Simulation summary

At the PBE level, a neutral vacancy on the tellurium sublattice (site 1 of 3) in a sheet of ordered Bi<sub>2</sub>Se<sub>0.5</sub>Te<sub>2.5</sub> (20-atom simulation cell, with respect to the elemental phases) (remark: doubtful: it includes the strain energy of another functional's geometry) shows an E<sub>form</sub> of 1.47 eV.
According to HSE06@PBE, a (001) slab of monoclinic Ag<sub>2</sub>CO<sub>3</sub> (film thickness 9.8 Å) has an electron affinity χ of 4.88 eV.
According to PBEsol, a (11-20) slab of CoAl [R-3m] (film thickness 5.4 Å) has a workfunction of 4.22 eV.
According to PBE, the (110) surface of MnPtSb [F-43m] (6.5 Å film) has a total magnetic moment per atom of 1.34 Bohr magnetons per atom.
According to PBE, a (11-20) slab of ordered Sc<sub>0.75</sub>In<sub>0.25</sub>N [R-3m] (film thickness 8.0 Å) has an electron affinity χ of 2.89 eV.
According to PBEsol+D3, a (110) slab of zinc-blende SiC (6.2 Å film with H-terminated surfaces) has a valence band maximum below the vacuum level of 5.08 eV.
According to LDA, ilmenite MgTiO<sub>3</sub> has a volume per atom of 10.0 Å^3/atom. When it is measured, the volume is 10.25 Å³/atom (diffraction).
According to HSE06, a germanium substitutional on antimony in K<sub>5</sub>CuSb<sub>2</sub> [R-3m] (ε<sub>biaxial</sub> = +1.2%, strain plane (0001) in the ordered-cell basis, doping level 1/8) (remark: doubtful) has a theoretical largest E<sub>g</sub> near the Fermi energy of 0.605 eV.